Calculated properties

Q: What does r2SCAN give for Y₂PPo (R-3m)?
A: The average volume per atom is 27.0 Å^3/atom.

Task: estimate the r2SCAN result for AgMn4Se8 (F-43m).
Answer: average volume per atom 22.4 Å^3/atom

Measurements on (C2H10N2)Br2 (C2/m) find a volume of 10.63 Å³/atom (100 K, diffraction).
Q: What does r2SCAN+D4 give for (C₂H₁₀N₂)Br₂ (C2/m)?
A: The average volume per atom is 10.6 Å^3/atom.

Q: What does r2SCAN give for MoAlGe (Fdd2)?
A: The average volume per atom is 14.9 Å^3/atom.

Q: What does r2SCAN+rVV10 give for Ge₂Te₃ (C2/m)?
A: The average volume per atom is 35.3 Å^3/atom.

Task: estimate the r2SCAN result for CuMg₄O₅ (I4/mmm).
Answer: average volume per atom 9.3 Å^3/atom

Experiment gives Rb2Zn5As4 (Cmcm) a volume of 22.12 Å³/atom (173 K, diffraction).
Task: estimate the r2SCAN result for Rb₂Zn₅As₄ (Cmcm).
Answer: average volume per atom 22.1 Å^3/atom

Task: estimate the r2SCAN+rVV10 result for Ca₅P₃F (P6₃/mcm).
Answer: average volume per atom 20.9 Å^3/atom

Task: estimate the r2SCAN result for Zn₂SiTe₄ (I-42m).
Answer: average volume per atom 30.5 Å^3/atom

Q: What does r2SCAN give for La₅AsTe₄ (Immm)?
A: The average volume per atom is 33.3 Å^3/atom.

Task: estimate the HSEsol result for Au₂Ga₂Te₃Se (C2).
Answer: average volume per atom 27.7 Å^3/atom

Task: estimate the HSE06 result for Be₂SnSiP₄ (I-4).
Answer: average volume per atom 18.1 Å^3/atom

Q: What does r2SCAN give for Rh6In2Si (Fm-3m)?
A: The average volume per atom is 15.6 Å^3/atom.

Q: What does r2SCAN give for MnPd₆Tl (I4mm)?
A: The average volume per atom is 15.7 Å^3/atom.

Task: estimate the r2SCAN result for Sc₃IrSi₃ (Pnma).
Answer: average volume per atom 17.0 Å^3/atom

Experimentally, Nd2O3 (P321) has a volume of 15.35 Å³/atom (diffraction).
Task: estimate the HSE06 result for Nd2O3 (R-3c).
Answer: average volume per atom 16.6 Å^3/atom